Calculated properties

- Co$_2$STe (space group P$\bar{4}$m2, no. 115): hybrid DFT (HSE06) formation energy 0.02 eV/atom
- AgInY$_6$Zn$_4$ (space group I4/mmm, no. 139): DFT (PBEsol) longitudinal speed of sound in a polycrystal 4.226 km/s, transverse speed of sound in a polycrystal 2.291 km/s, elastic Debye temperature 268.8 K
- SrSnF6 (space group Fm-3m): HSE12 calculated band gap 8.70 eV
- Ba$_2$NbO$_6$Sn (space group Fm$\bar{3}$m, no. 225), fixed Ba$_2$SnBiO$_6$ cell: TPSS density of states within about 0.2 eV of the Fermi level 0.185 states/eV per atom
- CHfTa (space group P$\bar{1}$, no. 2): DFT (r2SCAN) (remark: doubtful: this method may have relaxed the cell to another structure than the given one) density of states within about 0.4 eV of the Fermi level 0.530 states/eV per atom, highest zone-centre vibration of the computed cell 664.8 cm⁻¹
- Sn3CGe2 (space group I-4m2): DFT (LDA) density of states within about 0.2 eV of the Fermi level 0.086 states/eV per atom, shear modulus (Hill average) 43.19 GPa, Young's modulus (Hill average) 108.3 GPa, elastic constant C11 131.8 GPa, elastic constant C12 38.92 GPa, elastic constant C13 50.01 GPa
- B4P2AsSb (space group Pmm2): DFT (r2SCAN) (remark: without LO-TO splitting) highest zone-center phonon frequency 741 cm-1
- Ge$_2$SiSn (space group Pmm2, no. 25), under 4.5 GPa: hybrid DFT (HSE06) volume 23.5 Å³/atom
- CoNi2 (space group Fmmm): rMS-RPBEl net magnetic moment 1.04 μB/atom
- CoPt$_3$ (space group C2/m, no. 12): DFT (PBEsol) lowest optical phonon at the zone centre (negative if imaginary) 87.90 cm⁻¹
- Cu$_3$HgPd$_2$ (space group P4/mmm, no. 123): hybrid DFT (HSE06) (remark: without LO-TO splitting) highest zone-center phonon frequency 200 cm-1
- cubic barium hexafluorostannate (BaSnF6) (space group Fm-3m, #225): DFT (r2SCAN) calculated band gap 6.82 eV
- AlGa$_3$Sb$_4$ (space group P$\bar{4}$3m, no. 215), under 2 GPa: r²SCANh calculated band gap 1.20 eV
- AlMgScY (space group F$\bar{4}$3m, no. 216): DFT (PBEsol) bulk modulus 62 GPa
- In4N2PSb (space group P3m1), -2% biaxial strain in the (0001) plane: GAM (remark: doubtful) energy relative to the unstrained cell 5.770 meV/atom
- Br$_2$IOTa (space group C2/m, no. 12): rVV10 bulk modulus 29 GPa
- As$_2$Ca$_3$P (space group P$\bar{6}$2m, no. 189), uniaxial strain ∥ [0001]: +1.5%: SevenNet-0 (machine-learned potential) lowest optical phonon at the zone centre (negative if imaginary) 71.42 cm⁻¹
- L21 AlCo$_2$Ta: TASK net magnetic moment 0.50 μB/atom; vs experiment: saturation moment per atom 0.375 μB
- TaO (tantalum monoxide) (space group P4/nmm, no. 129), uniaxial strain ∥ [001]: +1.2%: optPBE-vdW volume 11.8 Å³/atom; vs experiment: unstrained TaO (Fm-3m): volume 10.50 Å³/atom (diffraction)
- AgCuHgS$_4$Sn (space group I$\bar{4}$, no. 82): hybrid DFT (HSE06) mean electron effective mass 0.12 m_e
- Ag2CuAl (space group P4mm): HISS density of states within about 0.2 eV of the Fermi level 0.183 states/eV per atom, mean Fermi velocity 12.72 10⁵ m/s
- AsBiLu$_2$ (space group R$\bar{3}$m, no. 166), (0001) biaxial strain, ε = +1.2%: DFT (PBEsol) (remark: without LO-TO splitting) highest zone-center phonon frequency 165 cm-1
- LuVO$_4$ (lutetium orthovanadate) (space group Cmcm, no. 63): hybrid DFT (HSE06) (remark: doubtful: it includes the strain energy of another functional's geometry) energy relative to the I41/amd structure 59.02 meV/atom
- CuLaSb (space group I4$_1$md, no. 109), fixed LaPtSb cell: DFT (LDA) density of states within about 0.2 eV of the Fermi level 0.721 states/eV per atom